| compound | symmetry | case | functional | average volume per atom [Å³ per atom] | measured |
|---|---|---|---|---|---|
| Al5P2As2Bi | R3m | -0.5% biaxial strain in the (0001) plane | PET-OMAD-S (machine-learned potential) | 23 | - |
| rhombohedral Mg2 Se1 Te1 | R3̄m, rhombohedral | - | PET-OMat-S (machine-learned potential) | 24 | - |
| Hg2SnGeAs4 | I-4 | - | r²SCAN+rVV10 | 27 | - |
| trigonal C1 Hf1 N5 Ti5 | P3m1, trigonal | - | DFT (PBEsol) | 10 | - |
| trigonal Ge1 Si3 | P3m1, trigonal | (0001) in-plane biaxial strain of +1.2% | WC | 21 | - |
| rhombohedral La2 Pt1 Te1 | R3̄m, rhombohedral | - | hybrid DFT (HSE06) | 31 | - |
| VRh | P2/m | -1% biaxial strain in the (001) plane | vdW-DF3-opt2 | 13 | unstrained VRh (P4/mmm): volume 13.58 Å³/atom (diffraction) |
| CaPbCl2I2 | P-1 | - | rVV10 | 36 | - |
| trigonal Cd3 Mg1 S3 Se1 | P3m1, trigonal | at 2 GPa | DFT (PBEsol) | 24 | - |
| hexagonal N1 Sc1 Ti1 | P6̄m2, hexagonal | - | hybrid DFT (HSE06) | 14 | - |
| YPt3P | P4mm | - | mBEEF | 17 | - |
| LaIrIn5 | P4/mmm | - | hybrid DFT (HSE06) | 24 | - |
| tetragonal Ag2 Be1 Se4 Ti1 | I4̄, tetragonal | at 1 GPa | CAM-B3LYP | 23 | - |
| hexagonal Co1 Ge1 Ti1 | P6̄2m, hexagonal | -3.6% uniaxial strain parallel to [112̄0] | DFT (r2SCAN) | 13 | - |
| cubic methane (CH₄) | I4̄3m, cubic | at 2 GPa | vdW-DF-C09 | 7 | - |
| rock salt lead(II) selenide | Fm3̄m, cubic | (110) in-plane biaxial strain of +0.5% | GFN1-xTB (tight binding) | 26 | unstrained PbSe (Fm-3m): volume 28.71 Å³/atom (diffraction) |
| monoclinic Mo4 W5 | C2/m, monoclinic | - | DFT (PBEsol) | 16 | - |
| EuGe2-type barium disilicide | - | (0001) in-plane biaxial strain of +0.75% | DFT (PBEsol) | 25 | unstrained BaSi2 (P-3m1): volume 25.20 Å³/atom (diffraction) |
| tetragonal Mg4 P2 Rb1 Sb1 | P4/mmm, tetragonal | - | DFT (r2SCAN) | 27 | - |
| monoclinic K1 Na2 Sc3 Se6 | Cm, monoclinic | - | AM05 | 24 | - |
| tetragonal Al4 As5 Ga1 | I4̄m2, tetragonal | - | DFT (LDA) | 22 | - |
| tetragonal Al2 B1 Ir2 La1 | P4/mmm, tetragonal | - | DFT (LDA) | 16 | - |
| tetragonal Al3 Ru2 | I4/mmm, tetragonal | - | hybrid DFT (HSE06) | 13 | - |
| trigonal As1 Mg2 P1 Sr1 | P3m1, trigonal | SL with (m, n) = (3, 3) | DFT (r2SCAN) | 24 | - |